DFT results

Crystal & Symmetry & Theory & Remark & Volume per atom [Å³ per atom] & expt. \\
\hline
SnGeSi$_2$O$_8$ & No. 6 & GGA-PBEsol & - & 9.3 & - \\
Sc$_6$AlIn$_3$N$_{10}$ & No. 6 & PET-MAD-S 1.6 (machine-learned potential) & - & 11.4 & - \\
c-silicon & - & r2SCAN meta-GGA & - & 20.1 & volume = 20.02 Å³/atom (diffraction) \\
Mg5ZnO6 & P31m & rigid-ion Morse (force field) & - & 12.0 & - \\
Cd$_2$ZnSSe$_2$ & No. 8 & Stillinger-Weber (force field) & - & 25.0 & - \\
La$_2$TeSO$_2$ & No. 39 & GGA-PBE & - & 21.7 & - \\
ZB indium phosphide & - & GGA-PBE & - & 26.4 & volume = 25.03 Å³/atom (diffraction) \\
WMo$_3$Te$_7$S & No. 6 & PBE+D3(BJ) & - & 23.6 & - \\
Ca$_3$La$_3$Pb$_2$ & No. 166 & GGA-PBEsol & - & 31.3 & - \\
TaMoN2 & P-3m1 & GGA-PBEsol & - & 10.2 & - \\
Cs$_2$SnBrCl$_2$I$_3$ & No. 8 & PET-OMAD-S (machine-learned potential) & - & 38.5 & - \\
SnGeSSe & R3m & PET-MAD-S 1.6 (machine-learned potential) & doubtful: it relaxed to a cell whose proportions differ from the given one's by over 8% & 25.0 & - \\